Simulation summary

When NbO6Pb2Sn [#123] is calculated with SevenNet-l3i5 (machine-learned potential), the bulk modulus K is 136 GPa.
We ran PBE+D3(BJ) on ordered InSe0.25S0.75 [#1] and found that its bulk modulus K is 35 GPa.
We ran MACE-MPA-0+D3(BJ) (machine-learned potential) on ordered AlP0.5As0.5 [#160] and found that its bulk modulus K is 96 GPa.
When C2SiTi [#156] is calculated with PET-OMat-S+D3(BJ) (machine-learned potential), the bulk modulus K is 184 GPa.
We ran MACE-MPA-0 (machine-learned potential) on Al8P7As [Pmm2] and found that its bulk modulus K is 96 GPa.
We ran MACE-MPA-0 (machine-learned potential) on LaO6Ru2Sb [#146] and found that its bulk modulus K is 135 GPa.
When LaO6Pb2Ta [#12] is calculated with MACE-MPA-0+D3(BJ) (machine-learned potential), the bulk modulus K is 123 GPa.
When Cs2SnBr6 [Fm-3m] is calculated with PET-MAD-S 1.6 (machine-learned potential), the bulk modulus K is 11 GPa. Measurements on it find a bulk modulus of 11 GPa (powder, synchrotron X-ray diffraction to 20 GPa).
When rock-salt CTa is calculated with revPBE, the bulk modulus K is 318 GPa. Experimentally, it has a bulk modulus of 330 GPa.
We ran MACE-MPA-0 (machine-learned potential) on Si2TaZr [#123] and found that its bulk modulus K is 130 GPa.
When rock-salt InN [Fm-3m] is calculated with PET-MAD-S 1.6 (machine-learned potential), the bulk modulus K is 187 GPa. In experiments on it, the bulk modulus is 163 GPa (rock-salt, high-pressure phase, zero-pressure value, energy-dispersive XRD).
When CsCl-type RuTi is calculated with PBE, the bulk modulus K is 215 GPa.
We ran SevenNet-0 (machine-learned potential) on ordered Ta0.5Nb0.5W [#216] and found that its bulk modulus K is 275 GPa.
When Cd3Hg3S5Se [#156] is calculated with Stillinger-Weber (force field), the bulk modulus K is 63 GPa.
When As3Ga6InSb4 [#160] is calculated with PET-OMat-S (machine-learned potential), the bulk modulus K is 46 GPa.
We ran MACE-MPA-0 (machine-learned potential) on GeNiPdSi [#26] and found that its bulk modulus K is 131 GPa.
We ran PET-OMat-S (machine-learned potential) on Ag3H4LiPd2 [#38] and found that its bulk modulus K is 78 GPa.
We ran PET-OMat-S (machine-learned potential) on P3Sr4 [#220] and found that its bulk modulus K is 38 GPa.
We ran MACE-MPA-0 (machine-learned potential) on Ca3CdCe3Pb [#166] and found that its bulk modulus K is 30 GPa.
When AlNbO4 [P21/c] is calculated with PBEsol, the bulk modulus K is 253 GPa.
We ran PET-MAD-S 1.6 (machine-learned potential) on Cd3Hg5S8 [P3m1] and found that its bulk modulus K is 56 GPa.
We ran MACE-MPA-0 (machine-learned potential) on HgSeTe2Zn2 [#119] and found that its bulk modulus K is 43 GPa.
We ran PET-OMat-S (machine-learned potential) on AuIn2 [#225] and found that its bulk modulus K is 49 GPa.
We ran PET-MAD-S 1.6 (machine-learned potential) on HgS3Zn2 [#156] and found that its bulk modulus K is 67 GPa.
When FNPbSr [#160] is calculated with SevenNet-0 (machine-learned potential) (remark: doubtful: it relaxed to a cell whose proportions differ from the given one's by over 8%), the bulk modulus K is 16 GPa.
We ran LDA on AlAs2Y [#123] and found that its bulk modulus K is 81 GPa.
We ran vdW-DF-cx on CdCsSb [#129] and found that its bulk modulus K is 21 GPa.
We ran rigid-ion Morse (force field) on GeTiO4 [Cmmm] (on the lattice of GeSiO4) and found that its bulk modulus K is 416 GPa.
When Cd6Se3TeS2 [P2] is calculated with Stillinger-Weber (force field), the bulk modulus K is 56 GPa.
When TiWRu2 [P4/mmm] is calculated with MACE-MPA-0 (machine-learned potential), the bulk modulus K is 279 GPa.
When CN5Nb5Ti [#99] is calculated with PET-OMat-S (machine-learned potential), the bulk modulus K is 279 GPa.
When AlGaIn2O6 [#187] is calculated with SevenNet-l3i5 (machine-learned potential), the bulk modulus K is 171 GPa.